DFT results

| crystal | space group | system | method | remark | result | experimental value |
|---|---|---|---|---|---|---|
| Sn2S3Se | C2, No. 5 | - | TASK | - | calculated width of the largest electronic gap close to E_F 2.843 eV; calculated HOMO-LUMO energy gap ΔE_HL 2.843 eV | - |
| In3AlAs2Sb2 | Pmm2 | Sn substituting for As (next to 4 In), 1 in 8 | HSE06 | - | calculated width of the largest electronic gap close to E_F 0.309 eV; calculated HOMO-LUMO energy gap ΔE_HL 0.000 eV | - |
| Sb2S2Se | C2/m, No. 12 | neutral vacancy on the selenium sublattice, periodic cell with 30 atoms | HSEsol | - | calculated width of the largest electronic gap close to E_F 1.011 eV; calculated HOMO-LUMO energy gap ΔE_HL 1.011 eV | Sb2S2Se (alloy, Pnma): band gap = 1.42 eV (film, optical transmission) |
| Cs2GeCl5Br | I4mm, No. 107 | iodine-on-bromine substitution, 1 out of 4 | r²SCAN0 | doubtful | calculated width of the largest electronic gap close to E_F 3.522 eV | - |
| Mg2Al2Se5 | P-3m1, No. 164 | indium-on-aluminum substitution, 1 out of 8 | sX-LDA | - | calculated width of the largest electronic gap close to E_F 1.615 eV; calculated HOMO-LUMO energy gap ΔE_HL 1.615 eV | - |
| CdI2-type tin diselenide | - | - | rev-vdW-DF2 | - | calculated width of the largest electronic gap close to E_F 0.570 eV; calculated HOMO-LUMO energy gap ΔE_HL 0.570 eV | band gap = 0.97 eV (CdI2 type, single crystal, 300 K, indirect, forbidden transitions, optical absorption edge) |
| Hg2TeBr3 | P21/c, No. 14 | - | HSE06+D3(BJ) | - | calculated width of the largest electronic gap close to E_F 2.733 eV; calculated HOMO-LUMO energy gap ΔE_HL 2.733 eV | band gap = 2.03 eV (optical absorption edge) |
| Sr2RuAlO6 | Fm-3m | - | HSE12s | not the ground state | calculated width of the largest electronic gap close to E_F 2.129 eV; calculated HOMO-LUMO energy gap ΔE_HL 2.129 eV; maximum local spin moment 2.171 μ_B | - |
| 3R-molybdenum disulfide | R3m, No. 160 | antimony-on-sulfur substitution (site 2 of 2), 1 out of 32 | rVV10 | - | calculated width of the largest electronic gap close to E_F 0.779 eV; calculated HOMO-LUMO energy gap ΔE_HL 0.000 eV | - |
| Sn2OFBr | C2/m, No. 12 | bismuth-on-tin substitution, 1 out of 12 | HSE06 | - | calculated width of the largest electronic gap close to E_F 1.962 eV; calculated HOMO-LUMO energy gap ΔE_HL 0.000 eV | - |
| Ge3SiC4 | P-6m2 | - | HSE06+D3(BJ) | - | calculated width of the largest electronic gap close to E_F 2.279 eV; calculated HOMO-LUMO energy gap ΔE_HL 2.279 eV | - |
| 3R-gallium selenide | - | chromium-on-gallium substitution (site 1 of 2), 1 out of 14 | HSE06+D3(BJ) | - | calculated width of the largest electronic gap close to E_F 0.681 eV; calculated HOMO-LUMO energy gap ΔE_HL 0.604 eV; total spin moment m_s of the cell 3 μ_B; maximum local spin moment 3.335 μ_B | undoped GaSe (R3m): band gap = 2.0 eV |
| In6P2As3Sb | C2, No. 5 | neutral antisite antimony on the phosphorus sublattice (site 1 of 2), periodic cell with 36 atoms | HISS | - | calculated width of the largest electronic gap close to E_F 0.845 eV; calculated HOMO-LUMO energy gap ΔE_HL 0.845 eV | - |
| SrLuCuSe3 | Cmcm, No. 63 | - | DSH | - | calculated width of the largest electronic gap close to E_F 2.332 eV; calculated HOMO-LUMO energy gap ΔE_HL 2.332 eV | - |
| LTO La2NiO4 | - | barium-on-lanthanum substitution, doped with 25% barium | PBE0 | - | calculated width of the largest electronic gap close to E_F 1.995 eV; calculated HOMO-LUMO energy gap ΔE_HL 1.995 eV; total spin moment m_s of the cell 3 μ_B; maximum local spin moment 1.631 μ_B | undoped La2NiO4 (Cmce): optical gap = 4.0 eV (for charge-transfer excitations, at an unstated temperature) |
| MgIn2Po4 | I-4, No. 82 | neutral antisite polonium on the magnesium sublattice, periodic cell with 35 atoms | HSE06 | doubtful: the run may have ended in a false, metastable or unconverged electronic or spin state | calculated width of the largest electronic gap close to E_F 0.859 eV | - |
| ferrous pyrophosphate (Fe2P2O7) | C2/m, No. 12 | - | optB88-vdW | - | calculated width of the largest electronic gap close to E_F 0.703 eV; calculated HOMO-LUMO energy gap ΔE_HL 0.083 eV | - |
| MgPb2SnTe4 | P2/m, No. 10 | neutral vacancy on the magnesium sublattice, periodic cell with 32 atoms | PBEsol | - | calculated width of the largest electronic gap close to E_F 0.231 eV; calculated HOMO-LUMO energy gap ΔE_HL 0.000 eV | - |
| Mg2GeO4 | Imma | Bi substituting for Ge, 12.5% Bi | AK13 | - | calculated width of the largest electronic gap close to E_F 2.551 eV; calculated HOMO-LUMO energy gap ΔE_HL 0.543 eV | Mg2GeO4 (spinel, Fd-3m): optical gap = 5.1 eV (film, spectroscopic ellipsometry) |
| copper(II) tetracyanoborate (CuB2C8N8) | - | two-dimensional crystal | HISS | - | calculated width of the largest electronic gap close to E_F 5.805 eV; calculated HOMO-LUMO energy gap ΔE_HL 5.805 eV; maximum local spin moment 0.834 μ_B | - |
| Zn4SSe3 | P-4m2, No. 115 | - | r²SCAN+rVV10 | - | calculated width of the largest electronic gap close to E_F 2.014 eV; calculated HOMO-LUMO energy gap ΔE_HL 2.014 eV | - |
| H6NC2OCl | P21/m | Si substituting for N, 1 in 4 | HSE06+D3(BJ) | doubtful | calculated width of the largest electronic gap close to E_F 2.505 eV | - |
| Na3Sr3La3O2F16 | P1 | close pair | r²SCAN+D4 | - | calculated width of the largest electronic gap close to E_F 4.317 eV; calculated HOMO-LUMO energy gap ΔE_HL 4.317 eV | - |
| Ba2OFAt | C2/m, No. 12 | neutral vacancy on the barium sublattice (3-fold site), periodic cell with 30 atoms | DD-r²SCANH | - | calculated width of the largest electronic gap close to E_F 2.936 eV; calculated HOMO-LUMO energy gap ΔE_HL 2.110 eV; total spin moment m_s of the cell 2 μ_B; maximum local spin moment 0.857 μ_B | - |
| MgCd7Te8 | R3m, No. 160 | selenium-on-tellurium substitution (site 2 of 8), 1 out of 24 | PBEsol | doubtful: it relaxed to a cell whose proportions differ from the given one's by over 8% | calculated width of the largest electronic gap close to E_F 0.721 eV; calculated HOMO-LUMO energy gap ΔE_HL 0.721 eV | - |
| Ga2Al2P3Sb | Pm, No. 6 | selenium-on-antimony substitution, 1 out of 4 | PBEsol | - | calculated width of the largest electronic gap close to E_F 0.661 eV; calculated HOMO-LUMO energy gap ΔE_HL 0.000 eV | - |
| tetragonal silver indium sulfide | - | lutetium-on-silver substitution, doped with 25% lutetium | HSE06 | - | calculated width of the largest electronic gap close to E_F 0.698 eV; calculated HOMO-LUMO energy gap ΔE_HL 0.000 eV | undoped AgInS2 (tetragonal chalcopyrite, I-42d): band gap = 1.87 eV |
| Mg3Nb6O11 | P-3m1 | - | GW (G₀W₀@HSE06) | - | calculated width of the largest electronic gap close to E_F 1.485 eV; calculated HOMO-LUMO energy gap ΔE_HL 1.485 eV | - |
| Y2Sc3AlN6 | C2, No. 5 | - | HSE06 | - | calculated width of the largest electronic gap close to E_F 1.320 eV; calculated HOMO-LUMO energy gap ΔE_HL 1.320 eV | - |
| Sr4Sn4O11 | Pm, No. 6 | arsenic-on-tin substitution (5-fold site), 1 out of 8 | HSE06 | doubtful | calculated width of the largest electronic gap close to E_F 1.314 eV | - |
| AgCN4H4 | P-1, No. 2 | - | PBEsol | - | calculated width of the largest electronic gap close to E_F 2.664 eV; calculated HOMO-LUMO energy gap ΔE_HL 2.664 eV | - |
| Pb7S2Se2Te3 | C2/m, No. 12 | neutral antisite lead on the sulfur sublattice, periodic cell with 42 atoms | HSE06 | - | calculated width of the largest electronic gap close to E_F 0.223 eV; calculated HOMO-LUMO energy gap ΔE_HL 0.223 eV | - |